Within r²SCAN+SOC, Al1 Ba1 Ga2 Zn1 [I-4m2] (-2% [001] uniaxial strain) is found to have an atomic volume of 21.9 A^3/atom. Within PBEsol, O1 Sc6 [P-31m] (-1.5% [0001] uniaxial strain) is found to have an atomic volume of 20.0 A^3/atom. In2 S8 Zn5 [I-4m2] was studied in r²SCAN, where its atomic volume equals 21.6 A^3/atom. AlSiP [R3m] (+0.75% biaxial strain in the (11-20) plane) was studied in PET-MAD-S 1.6 (machine-learned potential), where its atomic volume equals 20.8 A^3/atom. Within r²SCAN, VNbRh6 [P4/mmm] is found to have an atomic volume of 14.0 A^3/atom. Hf2 N3 Y1 [P-3m1] (-2% [0001] uniaxial strain) was studied in r²SCAN+D3(BJ)-ATM, where its atomic volume equals 12.2 A^3/atom. B2PSb [R3m] (+0.5% uniaxial strain along [0001]) was studied in r²SCAN, where its atomic volume equals 14.9 A^3/atom. Within PET-OMat-S+D3(BJ) (machine-learned potential), MgZnGeS4 [I-4] is found to have an atomic volume of 21.1 A^3/atom. Within LDA, Ca1 Cl4 K2 [C2/m] is found to have an atomic volume of 25.8 A^3/atom. Within AM05, Cu1 Ga1 Ni2 [P4/mmm] is found to have an atomic volume of 11.2 A^3/atom. Be1 Mg1 Te4 Zn2 [P-42m] was studied in r²SCAN0, where its atomic volume equals 28.0 A^3/atom. Within PET-OMat-S (machine-learned potential), As1 B4 P2 Sb1 [P3m1] is found to have an atomic volume of 13.9 A^3/atom. Pd5 Pt1 [P4/mmm] was studied in PET-OMAD-S (machine-learned potential), where its atomic volume equals 14.6 A^3/atom. Al3 As2 P1 [I-4m2] was studied in r²SCAN, where its atomic volume equals 22.0 A^3/atom. Within PET-OMAD-S+D3(BJ) (machine-learned potential), Bi1 Sb1 Se1 Te2 [P2/m] (-1.5% [010] uniaxial strain) is found to have an atomic volume of 28.8 A^3/atom. Within r²SCAN, Rb2HfF4Cl2 [C2/m] is found to have an atomic volume of 22.4 A^3/atom. Within r²SCAN, ordered Hf0.5Ti1.5N [Amm2] is found to have an atomic volume of 13.1 A^3/atom. Ba1 O6 P1 V1 [P312] was studied in PET-OMAD-S (machine-learned potential), where its atomic volume equals 12.8 A^3/atom. Experiment gives Ba1 O6 P1 V1 (P21/c) a volume of 13.70 Å³/atom (diffraction). Within r²SCAN, Ge2 O8 Sn1 Zn2 [C2/m] is found to have an atomic volume of 11.0 A^3/atom. CaLaZnNbO6 [P1] was studied in PBEsol, where its atomic volume equals 12.3 A^3/atom. Within r²SCAN+D3(BJ), Br2 I1 Sc1 [C2/m] is found to have an atomic volume of 33.3 A^3/atom. Within LDA, ordered Ta1.5Nb0.5Co [Fmm2] is found to have an atomic volume of 14.8 A^3/atom. Within MACE-MPA-0 (machine-learned potential), YRu2AsSi [I4mm] is found to have an atomic volume of 17.3 A^3/atom. Within MACE-MPA-0 (machine-learned potential), O4 Pb2 Ti1 Zr3 [Amm2] is found to have an atomic volume of 15.8 A^3/atom. Within HSE06, Cd3 Se3 Te1 Zn1 [Cm] (at a pressure of 3 GPa) is found to have an atomic volume of 27.4 A^3/atom. Within rev-vdW-DF2, Ba1 In2 Sr1 Zn2 [P-3m1] is found to have an atomic volume of 28.7 A^3/atom. wolframite-type nickel(II) molybdate (-2.4% [100] uniaxial strain) was studied in HSE06 (remark: not the ground state), where its atomic volume equals 10.5 A^3/atom. Au5 Ti1 [Cmmm] (at a pressure of 20 GPa) was studied in HSEsol, where its atomic volume equals 15.3 A^3/atom. Bi2 Ca1 O6 Pd1 [R3] was studied in PBEsol, where its atomic volume equals 13.8 A^3/atom. ordered In0.625Ga0.375P [R3m] was studied in GFN1-xTB (tight binding), where its atomic volume equals 24.7 A^3/atom. Within HSE06, CrAu5 [Pmmm] is found to have an atomic volume of 17.3 A^3/atom. Within HSE06, C2 Pd1 Rb2 [P-3m1] is found to have an atomic volume of 26.9 A^3/atom. In experiments on it, the volume is 26.30 Å³/atom (diffraction).